First-principles data

| Crystal | Symmetry | Case | Method | Remark | Result | measured |
|---|---|---|---|---|---|---|
| Pr5As2O10Cl | C2/m, no. 12 | - | DFT-HSE06 | 4f levels left out | calculated minimum vertical gap between the valence and conduction bands 4.47 eV; calculated Eg (with SOC) 4.42 eV | - |
| (211) Hf2TaSi2 surface | P4/mbm, no. 127 | - | DFT-r2SCAN | - | E_vac − EF 4.07 eV | - |
| (010) Sr15Be(O2)16 surface | Cm, no. 8 | - | DFT-r2SCAN | perhaps lowered by a distortion | surface formation energy 1.13 J m-2 | - |
| (01-12) Ti3C2N surface | P-3m1, no. 164 | - | the study of adsorption in HSE06+D4 (starting from r2SCAN's structures) | - | energy change on hydrogen adsorption using the HSE06 hybrid functional with Grimme's D4 dispersion -0.26 eV | - |
| LiAu5 | P6/mmm | - | DFT-r2SCAN | - | enthalpy of formation -0.15 eV atom⁻¹ | - |
| AgTeS | P213 | - | r2SCAN+rVV10 | - | V/N 23.6 Å³/atom | - |
| (0001) Sr2AlSi surface | R3m, no. 160 | - | r2SCAN+rVV10 | - | surface formation energy 0.40 J m-2 | - |
| ZnBeS2 | Pca21, no. 29 | substitutional P impurity at the S site (P_S) | r2SCAN, against HSE06's band edges | - | depth of the defect's deepest level from the nearer band edge 1.30 eV; energy of the defect's acceptor level (E_VBM = 0) 1.30 eV; classical carrier capture barrier ΔEb 4.52 eV; photon energy at the acceptor emission maximum 2.72 eV | - |
| CrAs | P63/mmc | - | r2SCAN+rVV10 | - | total magnetic moment per atom 0.00 Bohr magnetons per atom | CrAs (zincblende, F-43m): saturation moment per atom 1.5 μB (film, 300 K, epitaxial on GaAs(001), field in plane, SQUID magnetometry) |
| SnGeSi8 | I-4 | - | r2SCAN+rVV10 | - | total magnetic moment per atom 0.00 Bohr magnetons per atom | - |
| Ca2ThB6C6 | Pbam, no. 55 | - | DFT-PBEsol | - | total magnetic moment per atom 0.00 Bohr magnetons per atom | - |
| Zr4SiCN4 | P3m1, no. 156 | - | DFT-r2SCAN | - | total magnetic moment per atom 0.00 Bohr magnetons per atom | - |
| Be13C5N2 | Amm2, no. 38 | - | DFT-r2SCAN | - | total magnetic moment per atom 0.00 Bohr magnetons per atom | - |
| TbScPd | I41/amd, no. 141 | - | DFT-r2SCAN | - | V/N 22.2 Å³/atom | - |
| Ni2ZnSi3 | R3m, no. 160 | - | DFT-r2SCAN | - | crystal density 5.58 g/cm³; energy relative to competing phases 28 meV/atom; cohesion energy 4.46 eV atom⁻¹; Fermi-level density of states 0.29 per eV per atom | - |
| CuIrO2 | R-3m, no. 166 | - | DFT-r2SCAN | - | enthalpy of formation -0.56 eV atom⁻¹ | - |
| (111) CaNiSi2 surface | Cmcm, no. 63 | spin polarisation off | DFT-PBEsol | - | surface formation energy 1.36 J m-2 | - |
| RbTaSe2 | P63/mmc, no. 194 | - | DFT-r2SCAN | - | high-frequency dielectric constant ε∞ (r2SCAN) 10.82 | - |
| BeAl2SnAs4 | I-4, no. 82 | - | DFT-HSE06 | - | calculated electronic band gap 1.55 eV | - |
| Na3SeF | P4/mbm | (211) surface | DFT-r2SCAN | - | surface formation energy 0.56 J m-2 | - |
| Hf2Bi | P63/mmc, no. 194 | - | DFT-PBEsol | - | total magnetic moment per atom 0.00 Bohr magnetons per atom | - |
| (001) Ti2V2O9 surface | C2/m, no. 12 | - | r2SCAN+rVV10 | - | ionisation energy I at the semilocal level 9.21 eV; EA (semi-local DFT) 7.11 eV | - |
| apatite pentacalcium fluoride triphosphate | - | - | DFT-r2SCAN | - | compression modulus 95 GPa | bulk modulus 98 GPa (fluorapatite) |
| K2PbCdSe4 | I-42m, no. 121 | - | r2SCAN+rVV10 | - | modulus of elasticity in shear 15 GPa; elastic modulus (E) 38 GPa | - |
| Hf3Ti3Os8Sn2 | Pm-3m, no. 221 | - | r2SCAN+rVV10 | - | calculated electronic band gap 0.00 eV | - |
| AlIrCl6 | R3 | - | the study of doping limits (r2SCAN+rVV10, against HSE06's band edges) | - | p-type doping limit relative to the valence band maximum -1.25 eV; n-type Fermi-level limit below EC 0.80 eV | - |
| Mg10Hg2B18O39 | Cm, no. 8 | - | a hybrid's calculation of manganese's light (HSE06 ΔSCF on r2SCAN+U's structure, scaled to measurement) | - | luminescence energy of divalent manganese 2.33 eV | - |
| Y7Co6Al5 | C2/m, no. 12 | - | DFT-r2SCAN | - | compression modulus 83 GPa | - |
| CaSiO3 | I4/mcm | - | r2SCAN, without spin-orbit coupling, over all directions | - | conduction-band effective mass 0.43 m_0 | - |
| Pm2Ti2O7 | P21, no. 4 | - | DFT-r2SCAN | 4f levels left out | calculated minimum vertical gap between the valence and conduction bands 3.40 eV | - |
| GeSi9 | C2221 | - | r2SCAN+rVV10 | - | modulus of elasticity in shear 56 GPa; elastic modulus (E) 140 GPa | - |
| YHO | Pnma | - | DFT-r2SCAN | - | compression modulus 124 GPa | - |